Al3B2As5 (Imm2, No. 44) was studied in DFT (LDA), where its mean atomic volume equals 18.6 Å³/atom. Within r²SCAN+D4, RbSi (P3m1) is found to have a mean atomic volume of 36.7 Å³/atom. Experimentally, RbSi (P-43n) has a volume of 34.66 Å³/atom (293 K, diffraction). TaNb3Mo4 (Pmmm, No. 47) ([010] axis strained uniaxially by +1.6%) was studied in SCAN+rVV10, where its mean atomic volume equals 16.5 Å³/atom. CaHf2Ir2 (I4/mmm, No. 139) was studied in r²SCAN-L, where its mean atomic volume equals 22.1 Å³/atom. Within DFT-PBEsol, Sr3Mn2O8 (R-3m) is found to have a mean atomic volume of 13.4 Å³/atom. Hg4Zn3Se2Te5 (R3m, No. 160) (biaxially strained by +0.8% in the (11-20) plane) was studied in PET-OMAD-S (machine-learned potential), where its mean atomic volume equals 30.3 Å³/atom. Within DFT-r2SCAN, Ga4AlBN6 (R3, No. 146) ([0001] axis strained uniaxially by +1%) is found to have a mean atomic volume of 10.2 Å³/atom. Mn2AlB2 MAB phase ([100] axis strained uniaxially by +2%) was studied in r²SCAN+rVV10, where its mean atomic volume equals 8.9 Å³/atom. Experiment gives unstrained Mn2AlB2 (Cmmm) a volume of 9.35 Å³/atom (diffraction). AlB (R-3m, No. 166) was studied in rev-vdW-DF2, where its mean atomic volume equals 10.8 Å³/atom. Zr2CuH2 (I4/mmm) was studied in vdW-DF2, where its mean atomic volume equals 13.4 Å³/atom. Pb3S2Se (Immm) was studied in optB88-vdW, where its mean atomic volume equals 28.5 Å³/atom. RbAgPbF6 (P312, No. 149) was studied in SevenNet-0 (machine-learned potential), where its mean atomic volume equals 21.1 Å³/atom. BaMg3La2 (P4/mmm, No. 123) ([110] axis strained uniaxially by -4.5%) was studied in DFT-HSE06, where its mean atomic volume equals 33.9 Å³/atom. Within MACE-MPA-0 (machine-learned potential), MgCd3Se4 (P-43m, No. 215) is found to have a mean atomic volume of 29.4 Å³/atom. Within rVV10, Al4Se3S3 (Cm, No. 8) ([001] axis strained uniaxially by -0.5%) is found to have a mean atomic volume of 21.9 Å³/atom. Within MACE-MPA-0 (machine-learned potential), MgGe2Zn4O7 (R3m, No. 160) is found to have a mean atomic volume of 13.5 Å³/atom. Within PET-OMAD-S (machine-learned potential), Al3P2Sb (Imm2, No. 44) is found to have a mean atomic volume of 22.9 Å³/atom. Within PET-MAD-S 1.6 (machine-learned potential), Mg2ZnPb3Se3Te3 (P31m, No. 157) is found to have a mean atomic volume of 31.2 Å³/atom. LuAlO3 (R3c) was studied in DFT-r2SCAN, where its mean atomic volume equals 10.0 Å³/atom. Within DFT-PBEsol, C49 ZrSi2 is found to have a mean atomic volume of 16.3 Å³/atom. Experimentally, it has a volume of 16.79 Å³/atom (diffraction). Within DFT-HSE06, Ti2NiAl3 (P3m1, No. 156) is found to have a mean atomic volume of 15.4 Å³/atom. rock-salt CaSe was studied in PET-OMAD-S (machine-learned potential), where its mean atomic volume equals 25.3 Å³/atom. CoPtSi (F-43m, No. 216) was studied in DFT-HSE06, where its mean atomic volume equals 13.4 Å³/atom. Within DFT-HSE06, GaGeSb (R-3m) is found to have a mean atomic volume of 27.0 Å³/atom.